formula & symmetry & system & experiment & theory & remark & result \\
\hline
magnesium and silicon co-doped zinc blende AlN, 25 at.% Mg and 25 at.% Si on the cation sublattice & - & stress-free, one quasi-random Al24Mg12Si12N48 cell & - & r²SCAN & not checked against measurements & a 4.391 Å \\
rock salt AlN with Ge on 12.5% of the cation sites and compensating vacancies on 4.17% of the cation sites & - & stress-free, one quasi-random Al40Ge6N48 cell & - & GGA-PBEsol & not checked against measurements & a 4.062 Å \\
wurtzite-phase Al0.75Sc0.25N in which 4.17% of the anions are replaced by carbon and 4.17% by oxygen & - & stress-free, one quasi-random Al36Sc12C2N44O2 cell & - & DFT-LDA & not checked against measurements & a 3.220 Å; lattice parameter c 4.887 Å \\
LiPtGa2 & Fm-3m, cubic & - & a = 6.055 Å (filled CaF2 type) & GGA-PBEsol & - & lattice constant a 6.0861 Å \\
zinc blende AlN with Sc on 16.7% of the cation sites & - & stress-free, one quasi-random Al40Sc8N48 cell & - & r²SCAN & - & a 4.454 Å \\
BaPd & Cmcm & axes a < c < b & - & GGA-PBEsol & - & lattice constant a 4.358 Å; lattice parameter b 11.586 Å; c 4.579 Å \\
B2 YAu & Pm-3m & - & a = 3.559 Å (diffraction) & RPBE & - & lattice constant a 3.640 Å \\
polar orthorhombic (Pca21) Hf0.5Zr0.5O2 with Mg on 6.25% of the cation sites and compensating vacancies on 3.12% of the O sites & - & (111) film at 0% biaxial strain, one quasi-random Hf15Zr15Mg2O62 cell & - & DFT-LDA & not checked against measurements & a 5.176 Å; lattice constant b 5.008 Å; lattice parameter c 5.016 Å \\
Gd-doped wurtzite Al0.67Sc0.33N with Gd on 2.08% of cation sites & - & stress-free, one quasi-random Al31Sc16GdN48 cell & - & GGA-PBEsol & not checked against measurements & a 3.284 Å; lattice parameter c 4.982 Å \\
wurtzite AlN with 8.33% Ca and 8.33% Si on the cation sublattice & - & (0001) film at -3% biaxial strain, one quasi-random Al40Ca4Si4N48 cell & - & r²SCAN & not checked against measurements & a 3.050 Å; lattice parameter c 5.136 Å \\
WCoP & Pnma & axes b < a < c & - & r²SCAN & - & lattice constant a 5.752 Å; lattice parameter b 3.729 Å; c 6.682 Å \\
perovskite PbHfO3 & - & stress-free, space group R3c, pseudocubic axes a ≤ b ≤ c & - & GGA-PBEsol & - & lattice constant a 4.120 Å; lattice parameter b 4.120 Å; c 4.120 Å; volume per formula unit 69.93 Å³ \\
polar Pca2₁ phase of ZrO2 with 6.25 cat.% Al and 6.25 cat.% Ta & - & (001) film at -2% biaxial strain, one quasi-random Zr28Al2Ta2O64 cell & - & r²SCAN & not checked against measurements & a 5.189 Å; lattice constant b 4.930 Å; lattice parameter c 5.133 Å \\
wurtzite AlN with 16.7% Ca and 16.7% Hf on the cation sublattice & - & (0001) film at +1% biaxial strain, one quasi-random Al32Ca8Hf8N48 cell & - & r²SCAN & not checked against measurements & a 3.335 Å; lattice parameter c 5.102 Å \\
AuCu3-type YSn3 & Pm-3m, cubic & - & a = 4.667 Å (experimental value quoted from Kawashima et al.) & r²SCAN & - & lattice constant a 4.697 Å \\
Lu-doped rocksalt Al0.83Sc0.17N with 2.08% of the cation sites substituted & - & stress-free, one quasi-random Al39Sc8LuN48 cell & - & DFT-LDA & not checked against measurements & a 4.116 Å \\